Crystal  Space group  Case  Functional  Result  expt.
TiSiO4 (titanium orthosilicate)  P-6m2, no. 187  -  DFT-r2SCAN  calculated min. direct gap 4.316 eV  -
HfZr2TiO8  Amm2, no. 38  -  DFT-PBE  calculated min. direct gap 2.909 eV  -
In2NCl  R3m, no. 160  -  PBE+D3(BJ)  ρ 5.186 g/cc; mean distance to the closest neighbouring atom 2.473 Å; unit-cell edge length a 3.581 Å; cell length c 24.14 Å; mean bond length between the Cl site and its 4 nearest neighbours 2.859 Å  -
Sn2MgO3  Cmm2, no. 35  -  DFT (LDA)  volume per atom 16 A^3/atom  -
IrNi3GeSi3  Pm, no. 6  under biaxial strain of +1.5% in the (001) plane, other dimensions fixed  revPBE  calculated energy band gap 0.0 eV  -
Y2Mn2O7  Fd-3m  -  SevenNet-l3i5 (machine-learned potential)  volume per atom 12 A^3/atom  volume = 11.06 Å³/atom (298 K, diffraction)
Li2CdSiO4  C2/m, no. 12  (001) plane strained biaxially by +2.4%  DFT-PBEsol  strain energy 6.803 meV per atom; mean in-plane normal stress in the tension-positive convention 4.794 GPa  -
Li6In5Al  P3m1, no. 156  -  SevenNet-0 (machine-learned potential)  E_f -0.2 eV atom⁻¹  -